DFT results

r²SCAN+rVV10 gives In9SnTe6 (No. 87) a bulk modulus of 28 GPa.
r²SCAN gives V3CrIr4 (Cmmm) a bulk modulus of 261 GPa.
r²SCAN predicts that Ti3ZnO (Pm-3m) has a bulk modulus of 151 GPa.
PBEsol predicts that Y4Al2N (No. 139) has a bulk modulus of 70 GPa.
PBEsol predicts that HoRhIn (P-62m) has a bulk modulus of 113 GPa.
r²SCAN+rVV10 gives AuCu3-type lanthanum tristannide a bulk modulus of 62 GPa. In the lab, it shows a bulk modulus of 51.5 GPa (295 K, from elastic constants of the neutron phonon dispersion).
r²SCAN gives yavapaiite-type BaZr(PO4)2 a bulk modulus of 61 GPa.
r²SCAN predicts that FeSi26C27 (No. 216) has a bulk modulus of 223 GPa.
r²SCAN gives LiLaCuGe2 (No. 119) a bulk modulus of 77 GPa.
r²SCAN predicts that Cs2MgBr4 (No. 139) has a bulk modulus of 17 GPa.
r²SCAN+rVV10 predicts that PdSnSe3 (C2/m) has a bulk modulus of 27 GPa.
r²SCAN+rVV10 gives Cd4SeS3 (No. 31) a bulk modulus of 61 GPa.
r²SCAN predicts that tugarinovite (molybdenum(IV) oxide) has a bulk modulus of 279 GPa.
r²SCAN gives ErPdTl (No. 189) a bulk modulus of 96 GPa.
r²SCAN gives LiSc2O3 (No. 71) a bulk modulus of 160 GPa.
r²SCAN gives AgAuS (P21/m) a bulk modulus of 32 GPa.
r²SCAN gives LaMg5Ni2 (No. 71) a bulk modulus of 54 GPa.
r²SCAN gives Fe4Ga13 (No. 12) a bulk modulus of 87 GPa.
r²SCAN+rVV10 gives AgMg3Se4 (No. 221) a bulk modulus of 72 GPa.
r²SCAN+rVV10 predicts that K2PdF4 (C2/m) has a bulk modulus of 35 GPa.
r²SCAN gives NaLuTi2O6 (No. 26) a bulk modulus of 165 GPa.
r²SCAN+rVV10 predicts that MgSc2Te4 (Fd-3m) has a bulk modulus of 49 GPa.
r²SCAN predicts that Sc5Sb4Se (No. 71) has a bulk modulus of 73 GPa.
r²SCAN gives Ba3ZnSb2O9 (P63/mmc) a bulk modulus of 115 GPa.
r²SCAN predicts that Cs4SrSn3Se9 (No. 146) has a bulk modulus of 17 GPa.
r²SCAN predicts that LaPd3Si2 (No. 12) has a bulk modulus of 133 GPa.
r²SCAN predicts that Sr4AuCd3 (No. 25) has a bulk modulus of 29 GPa.
r²SCAN predicts that NbCoAs (No. 62) has a bulk modulus of 213 GPa.
PBEsol predicts that SbTeSe4 (P2/m) has a bulk modulus of 33 GPa.
r²SCAN predicts that Sr4AuZn3 (No. 123) has a bulk modulus of 32 GPa.
r²SCAN gives praseodymium(III) phosphate (No. 141) a bulk modulus of 134 GPa.
r²SCAN+rVV10 predicts that K5ScO4 (No. 59) has a bulk modulus of 41 GPa.